Pb2GeSiO8 [Cmm2], in the unit cell of Sn2GeSiO8 | HSE03 | theoretical electronic band gap 1.89 eV
W2SSe3, sheet | PBEsol+SOC | theoretical electronic band gap 1.29 eV
MgAg4Cd2Sn [R-3m] | DFT-PBE | mean atomic volume 20.0 Å3/atom
CaHf2O5 [Cmcm], biaxially strained by +1.5% in the (001) plane | DFT (r2SCAN) | effective mass of electrons 1.68 mₑ
hexagonal molybdenum disilicide | CHGNet 0.3.0 (machine-learned potential) | bulk modulus K 177 GPa; vs experiment: MoSi2 (I4/mmm): bulk modulus 210 GPa
NbRu [P4/mmm] | DFT-PBEsol | mean atomic volume 15.4 Å3/atom; vs experiment: volume 15.21 Å³/atom (diffraction)
WMoN2 [Pmm2] | rSCAN (remark: doubtful: it includes the strain energy of another functional's geometry) | ΔE_f -0.36 eV atom⁻¹
SnSi5C3Ge3 [P3m1], uniaxial [0001] strain of +0.5% | DFT-PBE | mean atomic volume 16.8 Å3/atom